DFT (r2SCAN) run on SiGe (P-4m2) finished: volume = 21.3 Å³/atom
r²SCAN-L run on ordered InP0.2As0.8 (I4/mmm) finished: volume = 22.8 Å³/atom
DFT (r2SCAN) run on Sc2V2AsP3O16 (Cm), no spin finished: volume = 11.3 Å³/atom
MACE-MPA-0 (machine-learned potential) run on Hf4N2AsS (P-6m2) finished: volume = 14.9 Å³/atom
WC run on SrPbSTe (R3m) finished: volume = 30.4 Å³/atom
DFT (r2SCAN) run on pyrite-type SnO2 (Pa-3) finished: volume = 11.1 Å³/atom; vs experiment: SnO2 (P42/mnm): volume = 11.92 Å³/atom (diffraction)
PET-OMat-S (machine-learned potential) run on yttrium nickel arsenide (Y3Ni4As4) (Immm) finished: volume = 17.3 Å³/atom
HSE03 run on scandium silver germanide (ScAgGe2) (P4/nmm) finished: volume = 18.2 Å³/atom
EAM (force field) run on Ti2Co3Ni2Al3 intermetallic (P4mm), at a pressure of 8 GPa finished: volume = 12.9 Å³/atom
DFT (r2SCAN) run on Al2TaNbO8 (P2) finished: volume = 10.0 Å³/atom
DFT (LDA) run on hexagonal VB2 finished: volume = 7.5 Å³/atom; vs experiment: volume = 7.93 Å³/atom (295 K, diffraction)
BEEF-vdW run on Cu2Au3Sn intermetallic (Cmmm) finished: volume = 17.6 Å³/atom
DFT-PBEsol run on K2Mg2SbBi (P21/m) finished: volume = 32.1 Å³/atom
PET-OMAD-S (machine-learned potential) run on Nb4Au intermetallic (Fmmm), +2.4% [001] uniaxial strain finished: volume = 17.4 Å³/atom
DFT (r2SCAN) run on hafnium zirconium palladium arsenide (HfZr2Pd4As4) (Pm) finished: volume = 18.2 Å³/atom
CHGNet 0.3.0 (machine-learned potential) run on ZnTi2N MAX phase finished: volume = 13.2 Å³/atom
DFT-PBEsol run on LaPdAl intermetallic (P-6m2) finished: volume = 22.8 Å³/atom
DFT-PBEsol run on Hf6NiGa2 intermetallic (P-62m), -0.5% [0001] uniaxial strain finished: volume = 18.6 Å³/atom
DFT-PBEsol run on Pt7Al intermetallic (Fm-3m), at a pressure of 4 GPa finished: volume = 14.6 Å³/atom
DFT (r2SCAN) run on InGaP2 (P3m1) finished: volume = 22.9 Å³/atom
HSE06+D3(BJ) run on HfWS3Se (R3m) finished: volume = 19.2 Å³/atom
GFN1-xTB (tight binding) run on Mo3S4Se2 (Cm), +3% biaxial strain parallel to (001) (remark: doubtful: it relaxed to a cell whose proportions differ from the given one's by over 8%) finished: volume = 18.9 Å³/atom
SevenNet-0 (machine-learned potential) run on Si3GeC6 (Cm), +1.2% uniaxial strain along [100] finished: volume = 9.7 Å³/atom
DFT (r2SCAN) run on rubidium cadmium arsenide (Rb4CdAs2) (R-3m) finished: volume = 43.2 Å³/atom
PET-MAD-S 1.6 (machine-learned potential) run on γ''-Ni3Nb (I4/mmm), -0.75% biaxial strain parallel to (001) finished: volume = 12.0 Å³/atom; vs experiment: unstrained Ni3Nb (I4/mmm): volume = 12.14 Å³/atom (diffraction)
rev-vdW-DF2 run on ZrGeTe4 (Cmc21), at a pressure of 1.5 GPa finished: volume = 28.2 Å³/atom; vs experiment: ZrGeTe4 (Cmc21) at ambient pressure: volume = 29.04 Å³/atom (150 K, diffraction)
r²SCAN+D3(BJ) run on C6H12 (P21/c) finished: volume = 7.4 Å³/atom; vs experiment: volume = 8.02 Å³/atom (110 K, diffraction)
MACE-MPA-0 (machine-learned potential) run on ordered GeS0.2Se0.6Te0.2 (I4mm) finished: volume = 23.6 Å³/atom
hybrid DFT (HSE06) run on sodium gallium chloride (Na4GaCl5) (C2/m), -2% biaxial strain parallel to (001) finished: volume = 23.2 Å³/atom
r²SCAN+rVV10 run on SnGe3Se3Te (Pm), +1.2% biaxial strain in the (001) plane finished: volume = 26.4 Å³/atom
rev-vdW-DF2 run on MnMoIr6 intermetallic (P-6m2), parallel spins finished: volume = 14.2 Å³/atom
DFT (r2SCAN) run on In3Sb2As (I4/mmm), +1.6% [110] uniaxial strain finished: volume = 26.9 Å³/atom